Calculated properties

compound & space group & system & functional & remark & result & experiment \\
\hline
Bi1 Li1 S2 & P4/mmm & biaxially strained by +1.5% in the (001) plane & DFT (PBE) & - & V/N 22 Å³ per atom & - \\
Si6C5Ge & P31m & - & DFT-LDA & - & computed E$_{gap}$ 1.5 eV & - \\
A15 V$_{3}$Pb & Pm$\bar{3}$n & -0.8% [111] uniaxial strain & SCAN & - & density of states within about 0.2 eV of the Fermi energy 1.135 states/eV per atom & - \\
F8 Ni2 Tl1 Y1 & I422 & - & r2SCAN meta-GGA & - & net magnetic moment μ 0.3 μB per atom & - \\
In2GaAlN4 & Pm & - & HSE06 hybrid DFT & - & computed E$_{gap}$ 1.8 eV & - \\
SnZnS2 & P4/mmm & - & DFT-LDA & - & D$_{calc}$ 5.839 g/cm³; mean nearest-neighbour (NN) spacing 2.841 Å; cell parameter a 4.632 Å; lattice parameter c 3.290 Å; mean distance d$_{avg}$ of the 14 nearest atoms from the S site 3.029 Å & - \\
ordered K$_{3}$Ta$_{0.5}$Nb$_{0.5}$S$_{8}$ & C2 & - & DFT (PBE) & - & formation energy -0.8 eV/atom & - \\
Ba2 O6 Sn1 Ti1 & P4/mmm & under biaxial strain of +1% in the (110) plane, other dimensions fixed & rigid-ion Morse (force field) & - & E$_{strained}$ − E$_{unstrained}$ 3.128 meV/atom; mean biaxial stress (tension positive) 3.640 GPa & - \\
ordered Hf$_{0.75}$Ti$_{0.25}$Se$_{2}$ & - & two-dimensional crystal & r2SCAN+SOC & doubtful: the gap is so narrow that the bands may be crossed or inverted & computed E$_{gap}$ 0.1 eV & - \\
Al2 Ge1 Pd9 & P$\bar{3}$m1 & - & SevenNet-l3i5 (machine-learned potential) & - & V/N 15 Å³ per atom & - \\
PtNi2Al3 & Fmm2 & +1.2% uniaxial strain along [100] & r2SCAN meta-GGA & - & cell parameter a 4.795 Å; unit-cell parameter b 8.250 Å; lattice parameter c 8.142 Å; D$_{calc}$ 8.113 g/cm³; mean nearest-neighbour (NN) spacing 2.425 Å; shortest Al–neighbor distance in the first coordination shell 2.421 Å & - \\
ordered Ga$_{1.5}$Al$_{0.5}$O$_{3}$ & R3 & +1.2% [11$\bar{2}$0] uniaxial strain & DFT (PBEsol) & - & cell parameter a 4.947 Å; lattice parameter c 13.31 Å; D$_{calc}$ 5.819 g/cm³; mean nearest-neighbour (NN) spacing 1.908 Å; shortest O–neighbor distance in the first coordination shell 1.880 Å; maximum distance from O to its first-shell neighbors 2.116 Å & - \\
Cd1 Cr1 Te2 & Cm & - & DFT (PBE) & not the ground state & V/N 33 Å³ per atom & - \\
PbCl2-type stannous chloride & - & biaxially strained by +3% in the (100) plane & vdW-DF & - & V/N 30 Å³ per atom & unstrained SnCl2 (Pnma): volume 26.49 Å³/atom (diffraction) \\
SRO (SrRuO$_{3}$) & Imma & biaxially strained by -0.75% in the (001) plane & PET-OMat-S (machine-learned potential) & - & E$_{strained}$ − E$_{unstrained}$ 1.152 meV/atom; mean biaxial stress (tension positive) -1.967 GPa & - \\
CdZnSSe & P3m1 & - & r2SCAN meta-GGA & - & directional harmonic mean hole mass ⟨1/m$_{h}$*⟩⁻¹ 0.397 m0 & - \\
NiCrP & P-62m & - & PET-OMat-S (machine-learned potential) & - & formation energy -0.3 eV/atom & - \\
As2 Ir1 Pb1 & R3m & at a pressure of 4 GPa & DFT (PBEsol) & - & cell parameter a 3.797 Å; D$_{calc}$ 9.545 g/cm³; mean nearest-neighbour (NN) spacing 2.437 Å; mean distance d$_{avg}$ of the 4 nearest atoms from the Ir site 2.345 Å & - \\
ordered Hf$_{0.25}$Zr$_{0.25}$Ti$_{0.5}$O$_{2}$ & Cm & - & GLLB-SC & doubtful & CBM effective mass 2.85 m0 & - \\
S1 Se1 Sn1 & P3m1 & biaxially strained by -1.2% in the (0001) plane & CHGNet 0.3.0+D3(BJ) (machine-learned potential) & - & E$_{strained}$ − E$_{unstrained}$ 1.421 meV/atom; mean biaxial stress (tension positive) -0.842 GPa & - \\
Al1 Ga1 Mg1 S4 & R3m & - & DFT-LDA & - & formation energy -1.0 eV/atom & - \\
Ba2 Br3 Fe4 P3 & Amm2 & -3% [100] uniaxial strain & DFT (PBEsol) & - & cell parameter a 5.020 Å; unit-cell parameter b 7.767 Å; lattice parameter c 13.49 Å; D$_{calc}$ 5.245 g/cm³; mean nearest-neighbour (NN) spacing 2.452 Å; shortest P–neighbor distance in the first coordination shell 2.214 Å & - \\
La1 N1 O2 Zr1 & Pmma & - & SevenNet-l3i5 (machine-learned potential) & without LO-TO splitting & highest-frequency Γ mode without LO–TO splitting 846 cm⁻¹ & - \\
ZrW5N6 & P-31m & - & DFT (PBE) & - & formation energy -0.4 eV/atom & - \\